DFT results

Compound, Symmetry, Case, expt., Theory, Remark, Result
In2Ga2BAs5, Imm2, "Imm2 ordering, 20% unlike pairs", -, PET-OMAD-S+D3(BJ) (machine-learned potential), -, energy relative to the I-4m2 order -2.347 meV/atom
UPt2Si2, I4/mmm, -, UPt2Si2 (P4/nmm): volume = 17.07 Å³/atom (diffraction), PET-OMat-S (machine-learned potential), -, volume 17.0 Å³ per atom
TiHf2VO8, C222, "biaxial ε∥ = +2%, (100) plane", -, OFR2, -, theoretical band gap 0.00 eV
BaInVF6, P3m1, up-up-down magnetic order, -, HSE06, -, largest spin moment on one atom 1.858 μB; energy relative to the parallel start -0.006 meV per V atom
NaPb4Ta3O12, Im-3m, -, -, vdW-DF2, -, hole mass (harmonic mean over directions) 0.645 m_e
ScTa2Al4, I4/mmm, -, -, HSE06, -, volume 17.6 Å³ per atom
Cs3PbSb3, Cm, -, -, GAM, -, density of states within about 0.2 eV of the Fermi level 0.124 states/eV per atom
LiZr3C2, P6_3/mmc, -, -, PBEsol, -, density of states within about 0.4 eV of the Fermi level 0.578 states/eV per atom
RbCuCrTe2, I-4m2, -, -, HSE06, -, largest spin moment on one atom 3.836 μB
SrSnO3, Imma, -, -, WC, doubtful, hole mass (harmonic mean over directions) 1.649 m_e
Cs3MnO4, I-42m, on the lattice of Cs3ReO4, -, r2SCAN0, -, net moment 0.25 μB per atom
NaAlSi, P4/nmm, "biaxial ε∥ = -1%, (001) plane", "unstrained NaAlSi (tetragonal anti-PbFCl type, P4/nmm): a = 4.125, c = 7.368 Å (single crystal, single-crystal X-ray diffraction)", PBEsol, -, lattice constant a 4.063 Å; lattice constant c 7.336 Å; density 2.141 g/cm³; mean distance to the nearest neighbour 2.729 Å; shortest distance from Na to its first shell of neighbours 3.085 Å; longest distance from Na to its first shell of neighbours 3.501 Å